DFT results

Formula, Symmetry, Case, expt., Method, Remark, Result
Ga₂CS, No. 122, "ε_biax = -3.6% in the (100) plane, all other strains zero", -, LDA, -, "energy relative to the unstrained cell 39.11 meV/atom; mean in-plane stress, positive in tension -11.92 GPa"
Sr₂ZnMoO₆, No. 87, -, "a = 5.587, c = 7.986 Å (diffraction)", HSE06, -, lattice constant a 5.563 Å; lattice constant c 8.003 Å; density 5.801 g/cm³; mean distance to the nearest neighbour 2.057 Å
LaV2CoIr, Cmcm, -, -, r2SCAN, -, lowest optical phonon at the zone centre (negative if imaginary) 103.2 cm⁻¹
B1 ZrN, -, -, electron–phonon coupling constant = 0.6266 (by McMillan's formula), PBEsol, -, electron-phonon coupling constant λ 0.689; electrons' mean free path at 300 K 6.039 nm
Hf₂W₃CN₄, No. 156, -, -, HSE06, -, theoretical band gap 0.00 eV
Mg₆SO₃Se₂, No. 1, under 6 GPa, -, r2SCAN, -, lowest optical phonon at the zone centre (negative if imaginary) 84.67 cm⁻¹; mean electronic relative permittivity 4.260; long-wavelength refractive index (mean over directions) 2.064
LiTiRhPb, F-43m, -0.5% uniaxial strain along [001], -, r2SCAN, -, lowest optical phonon at the zone centre (negative if imaginary) 161.7 cm⁻¹; mean electronic relative permittivity 21.18; long-wavelength refractive index (mean over directions) 4.602
HgGa2SeTe3, P1, -, -, PBEsol, -, bulk modulus 32 GPa
SrSnAs, No. 63, -, -, PET-OMat-S (machine-learned potential), without LO-TO splitting, top optical phonon 168 cm⁻¹
PbHgSe₂, No. 156, -, -, r2SCAN, without LO-TO splitting, top optical phonon 171 cm⁻¹
Cs₃RbO₄, No. 5, -, -, r2SCAN, -, energy of formation -1.13 eV per atom
Cs₄Cu₃Ag, No. 25, -, -, PBEsol, -, bulk modulus 12 GPa
SrCaBr₄, No. 65, -, -, PBEsol, -, theoretical smallest direct gap 4.347 eV
In5N3As2, R-3m, -, -, LDA, -, density of states within about 0.2 eV of the Fermi level 0.274 states/eV per atom
HfRuSn, No. 216, -, -, PBEsol, -, "density of states within about 0.2 eV of the Fermi level 1.439 states/eV per atom; mean Fermi velocity 2.888 10⁵ m/s; Drude plasma energy (mean over directions) 4.452 eV; resistivity times mean free path, ρλ (mean over directions) 8.735 10⁻¹⁶ Ω m²"
LaYPd₂, No. 225, -, -, PET-OMat-S (machine-learned potential), -, volume 23.5 Å³ per atom
TiRhPtAu, No. 47, -, -, PBEsol, -, volume 14.9 Å³ per atom
Al₃In₅, No. 38, -, -, PBEsol, -, volume 22.5 Å³ per atom
RbTaOIBr₃, No. 1, -, -, PBEsol, -, theoretical band gap 1.32 eV
Mg₂Zn₃SSe₄, No. 160, (101̄0) plane strained biaxially by +0.8%, -, PET-OMat-S (machine-learned potential), -, "energy relative to the unstrained cell 0.900 meV/atom; mean in-plane stress, positive in tension 0.739 GPa"
Ti₅In, No. 189, (0001) plane strained biaxially by +0.5%, -, PBEsol, -, volume 17.4 Å³ per atom
Li₂NaZnF₆, No. 225, -, -, HSE06, -, volume 13.3 Å³ per atom
Cu₂ZnGeTe₄, No. 121, -3% strain applied along the [110] axis, -, MACE-MPA-0 (machine-learned potential), -, lowest optical phonon at the zone centre (negative if imaginary) 48.87 cm⁻¹
NaBeSb, No. 194, -, -, r2SCAN, -, mean lattice thermal conductivity at 300 K 7.523 W/(m K); lattice thermal conductivity across the c axis at 300 K 10.54 W/(m K); lattice thermal conductivity along the c axis at 300 K 1.486 W/(m K); mean lattice thermal conductivity at 300 K with a single isotope of each element 7.594 W/(m K)
Ag₂Ga₂GeO₆, No. 12, -, -, r2SCAN, -, volume 12.6 Å³ per atom
TlSbF6, C2/m, +0.5% biaxial strain in the (001) plane, -, HSE06, -, theoretical smallest direct gap 5.541 eV
MgHfSiO₅, No. 9, -, -, r2SCAN+D3(BJ), -, static permittivity 10.6
hexagonal CdS, -, -, band gap = 2.42 eV (bulk), PBEsol+D3(BJ)+SOC, -, theoretical smallest direct gap 0.994 eV
Zr₆Ti₄ZnAg, No. 139, -, -, optB86b-vdW, -, density of states within about 0.4 eV of the Fermi level 1.213 states/eV per atom
SrCaNI, P-3m1, -, -, rev-vdW-DF2, -, volume 24.5 Å³ per atom
Ti₃S, No. 167, -, -, LDA, -, density of states within about 0.2 eV of the Fermi level 1.030 states/eV per atom
Mn5Pd, P4/mmm, -, -, PBEsol, doubtful, lowest optical phonon at the zone centre (negative if imaginary) 99.27 cm⁻¹